compound; space group; case; measured; functional; result
Mn2Ga5; P4/mbm; -; -; r²SCAN; "calculated density 7.32 g/cm^3; energy relative to the most stable decomposition products 18 meV per atom; cohesive energy (E_coh) 3.10 eV atom⁻¹; DOS at the Fermi level 0.35 per eV per atom"
CdAl4P4Se; #82; -; -; r²SCAN; net spin moment 0.00 μB per atom
TeSe3O9; #9; -; -; r²SCAN; formation enthalpy -0.68 eV atom⁻¹
Li6PdZn2; #166; (10-11)-oriented surface; -; r²SCAN; work function Φ 2.93 eV
La2MgNiO6; #148; -; -; r2SCAN+U; formation enthalpy -2.83 eV atom⁻¹
half-Heusler LiMgSb; #216; -; -; the RPA on formation and cohesion (on r2SCAN's orbitals); "formation energy E_f at the RPA level -0.504 eV atom⁻¹; atomisation energy per atom within the random phase approximation (RPA) 2.35 eV atom⁻¹"
CsErSe2; #166; -; -; r2SCAN+rVV10; formation enthalpy -2.03 eV atom⁻¹
AgCrSe2 (silver chromium diselenide); #160; -; volume = 20.74 Å³/atom (300 K, diffraction); r²SCAN; cell volume per atom 21.2 Å³/atom
K4BaNb5O15; #12; -; -; r²SCAN; bulk modulus 193 GPa
BaMg2Sb2; #164; -; -; HSE06; calculated bandgap 1.37 eV
MgZn2Te3; #9; -; -; HSE06; calculated bandgap 2.48 eV
B2 TiOs; #221; (211)-oriented surface; -; r²SCAN; specific surface energy 3.40 J m⁻²